First-principles data

compound & symmetry & theory & result & measured \\
\hline
HfN/HfO₂ (2.6 nm)/SiO₂ (0.5 nm) with 1 C and 2 N in the oxygen plane, 3 Ga in the contact plane, and 3 C and 1 vacant site(s) in the second plane & - & PBEsol rigid separation & separation work 6.35 J/m2 & - \\
cubic NaCaP & F4̄3m & r2SCAN+rVV10 & crystallographic density Dx 2.04 g/cm3; signed distance to the hull of all other phases (positive above) -42 meV/atom; E_coh per atom 3.29 eV/atom & - \\
rhombohedral Gd₃YO₆ & R3̄ & r2SCAN & cell volume per atom 15.6 Å^3/atom & - \\
wolframite-type MgWO4 & P2/c & rev-vdW-DF2 & heat of formation -2.60 eV/atom & formation enthalpy -1517 kJ/mol, or -2.621 eV/atom (298 K, Kubaschewski's thermochemical tables) \\